First-principles data

formula	space group	system	theory	remark	result	measured
La<sub>2</sub>AsSe	No. 141	-	PET-OMAD-S (machine-learned potential)	-	C<sub>44</sub> 5.48 GPa; Poisson's ratio (Voigt–Reuss–Hill average) 0.382; speed of sound (longitudinal, polycrystalline) 3.997 km s⁻¹; v<sub>t</sub> (polycrystal) 1.748 km s⁻¹; Debye temperature from elastic constants 193.0 K	-
ordered In<sub>0.5</sub>Ga<sub>0.5</sub>P<sub>0.75</sub>As<sub>0.25</sub>	No. 160	neutral hydrogen interstitial defect (H<sub>i</sub>), 48-atom cell, from the pure elements	GGA-PBEsol	-	E<sub>form</sub> 1.21 eV	-
VCr<sub>2</sub>	No. 227	-	GGA-PBEsol	-	mean atomic volume 12.1 Å³ per atom	-
Ba<sub>2</sub>SrMg<sub>3</sub>O<sub>6</sub>	No. 5	-	HSE	-	mass density 4.502 g/cm3; nearest-neighbor distance averaged over all atoms 2.107 Å; lattice parameter a 10.09 Å; cell parameter along the b axis 5.838 Å; cell parameter along the c axis 6.651 Å; angle between the a and c axes of the conventional cell 90.99 °	-
ordered Mg<sub>0.5</sub>Hg<sub>0.5</sub>Se	No. 33	-	HSE	-	mean atomic volume 27.9 Å³ per atom	-
Zr<sub>2</sub>Pt<sub>2</sub>GaBi	No. 122	mercury replacing gallium (Hg<sub>Ga</sub>), 1 in 4	rev-vdW-DF2	-	calculated largest energy gap near the Fermi level 0.796 eV; calculated ε(lowest unoccupied) − ε(highest occupied) 0.000 eV	-
HgZn7S4Te4	P3m1	Bi substituting for Te (site 4 of 4), 1 in 12	MS-B86bl	doubtful	total spin magnetic moment of the cell 0.231 μB; largest single-site spin moment (m<sub>max</sub>) 0.048 μB	-
CsAgC2	P42/mmc	Si substituting for C, 1 in 16	DD-RSH-CAM	-	calculated largest energy gap near the Fermi level 3.763 eV; calculated ε(lowest unoccupied) − ε(highest occupied) 3.763 eV	-
Ca2LaIr	Pnma	-	r²SCAN	-	DOS within ~0.4 eV of E<sub>F</sub> 0.777 states/eV per atom	-
LaCoC(001) surface	No. 14	11.1 Å film	HSE12s+SOC	doubtful	calculated energy band gap 0.27 eV	-
tungsten diboride (WB<sub>2</sub>)	No. 166	(10-11)-oriented surface, 12.3 Å film	GGA-PBEsol	-	calculated energy band gap 0.00 eV	bulk WB2 (P63/mmc): band gap 0 eV (metallic, no gap)
SrRuIrGa<sub>2</sub>(100) surface	No. 119	8.5 Å film	PET-OMat-S (machine-learned potential)	-	surface energy γ 1.26 J m-2	-
Pd<sub>8</sub>AuSn<sub>2</sub>	No. 71	neutral antisite palladium on the tin sublattice (Pd<sub>Sn</sub>), 33-atom cell	rMS-RPBEl	-	DOS within ~0.4 eV of E<sub>F</sub> 0.680 states/eV per atom	-
La<sub>3</sub>FeAu(010) surface	No. 12	3.8 Å film	r²SCAN	-	surface energy γ 0.83 J m-2	-
Y<sub>2</sub>Sc<sub>2</sub>In<sub>3</sub>N<sub>7</sub>	No. 12	neutral yttrium vacancy (V<sub>Y</sub>), 42-atom cell	WC	doubtful: the moment doesn't fit the electron count, so bands are partly filled on this k-mesh	total spin magnetic moment of the cell 2.128 μB; largest single-site spin moment (m<sub>max</sub>) 0.353 μB	-
Pt<sub>3</sub>Ni<sub>5</sub>(110) surface	No. 123	5.6 Å film	MEAM (force field)	-	surface energy γ 1.98 J m-2	-
TaMo2CN2	P-6m2	(11-20) surface, 8.7 Å film	optB88-vdW	-	DOS within ~0.2 eV of E<sub>F</sub> 0.412 states/eV per atom	-
Hf<sub>6</sub>Al<sub>2</sub>N(111) surface	No. 225	5.0 Å film	r2SCAN+SOC	doubtful: it includes the strain energy of another functional's geometry	surface energy γ 1.94 J m-2	-
Ti<sub>2</sub>Pd<sub>2</sub>In	No. 127	-	SOGGA	doubtful: it includes the strain energy of another functional's geometry	formation energy per atom -0.52 eV/atom	-
Ta<sub>2</sub>Nb<sub>5</sub>	No. 166	-	DFT-LDA	-	DOS within ~0.2 eV of E<sub>F</sub> 1.450 states/eV per atom	-
rutile VO2	P42/mnm	Co substituting for V, 25% Co	PBEsol+SOC	-	DOS within ~0.4 eV of E<sub>F</sub> 0.519 states/eV per atom; total spin magnetic moment of the cell 0.962 μB; largest single-site spin moment (m<sub>max</sub>) 0.420 μB; largest single-atom μ<sub>orb</sub> (magnitude) 0.009 μB	-
CdAl<sub>4</sub>As<sub>4</sub>Se	No. 8	-	r²SCAN	-	strong-absorption edge at α = 10 × 10⁴ cm⁻¹ 3.057 eV; reflectance at 589 nm 27.11 %; index of refraction n for 589 nm light 3.172; absorption index k at 589 nm 0.001; index of refraction n for 193 nm light 1.524; absorption index k at 193 nm 2.443	-
monoclinic strontium metaniobate	-	selenium replacing oxygen (Se<sub>O</sub>) (site 5 of 6), 1 in 24	HSE	-	lattice parameter a 7.732 Å; cell parameter along the b axis 5.721 Å; cell parameter along the c axis 11.27 Å; mean distance between the dopant and its 2 nearest neighbours 2.484 Å; change in cell volume per atom 4.744 %	-
GeO2	-	(001) film, about 10 Å thick, with S for the outermost O	GGA-PBEsol	-	calculated energy band gap 0.00 eV	-
TaCoTe5	Cmcm	sheet, 1 layer	r2SCAN+rVV10	-	cleavage energy E<sub>cl</sub> 0.43 J m-2	-
Zr<sub>5</sub>Ru<sub>4</sub>Ni	No. 123	-	GGA-PBEsol	-	mean atomic volume 16.7 Å³ per atom	-
Ca<sub>2</sub>IrPd<sub>3</sub>Ga<sub>4</sub>	No. 21	aluminum replacing gallium (Al<sub>Ga</sub>) (site 1 of 3), 1 in 12	GGA-PBEsol	-	substitution energy -0.16 eV	-
VRhAs(100) surface	No. 62	6.0 Å film	GGA-PBEsol	-	nearest-neighbor distance averaged over all atoms 2.387 Å; z<sub>max</sub> − z<sub>min</sub> of the slab's atomic positions 4.700 Å; shortest interatomic distance 2.328 Å	-
Ta<sub>2</sub>PdSe<sub>6</sub>	No. 12	neutral antisite tantalum on the palladium sublattice (Ta<sub>Pd</sub>), 45-atom cell	r2SCAN-L	-	DOS within ~0.4 eV of E<sub>F</sub> 0.250 states/eV per atom	-
Ti<sub>4</sub>CO<sub>5</sub>	No. 2	neutral oxygen vacancy (V<sub>O</sub>) (site 3 of 3), 30-atom cell, from the pure elements	r²SCAN	-	E<sub>form</sub> 5.54 eV	-
CoCu	No. 129	-	GGA-PBEsol	-	net spin moment 0.81 μB/atom	-
CoAg<sub>2</sub>Cu<sub>3</sub>(11-20) surface	No. 164	8.0 Å film	WC	-	net spin moment 0.28 μB/atom	-